DFT results

At the SevenNet-l3i5+D3(BJ) (machine-learned potential) level, monoclinic Br<sub>2</sub>NbO (C2) shows a formation energy per atom of -1.7 eV per atom.
At the r²SCAN+SOC level, Zr2PdPt3Al2 (P3m1) (on the lattice of Zr2PdNi3Al2) shows a density of states within about 0.2 eV of the Fermi energy of 0.485 states/eV per atom.
According to r2SCAN, InB3N2As2 (P3m1) has a min. optical phonon freq. at Γ (imag. as negative) of -174.1 1/cm.
At the TM level, tetragonal Mg<sub>5</sub>Se<sub>2</sub>Te<sub>3</sub> (I-4m2) (-1.6% axial strain in the [001] direction) shows a V/N of 30 Å³/atom.
According to N12, trigonal In<sub>3</sub>Zn<sub>2</sub> (P-3m1) has a V/N of 23 Å³/atom.
According to rSCAN, tetragonal GaMoW (I4mm) has a formation energy per atom of 0.0 eV per atom.
At the HSE06 level, tetragonal AgInO<sub>4</sub>Zn<sub>2</sub> (I-42m) shows a theoretical band gap E<sub>g</sub> of 1.2 eV.
According to r2SCAN, trigonal C<sub>8</sub>Si<sub>5</sub>Ti<sub>3</sub> (P3m1) has a formation energy per atom of -0.3 eV per atom.
According to PBEsol, monoclinic BiS<sub>3</sub>Y (P2<sub>1</sub>/m) has a formation energy per atom of -1.2 eV per atom.
At the rigid-ion Morse (force field) level, alpha-quartz O<sub>2</sub>Si (P3<sub>2</sub>21) (+2.25% shear deformation between [1-100] and [0001]) (remark: without LO-TO splitting) shows a highest Γ-point phonon frequency of 1059 1/cm. In experiments on unstrained O2Si (P3221), the highest zone-centre phonon is 1157 cm⁻¹ (1.5 K, infrared reflectivity fit).
At the optB88-vdW level, Heusler InNi<sub>2</sub>Ti shows a V/N of 14 Å³/atom.
According to HSE06, orthorhombic Cu<sub>2</sub>MgZn<sub>3</sub> (Cmmm) has a theoretical band gap E<sub>g</sub> of 0.0 eV.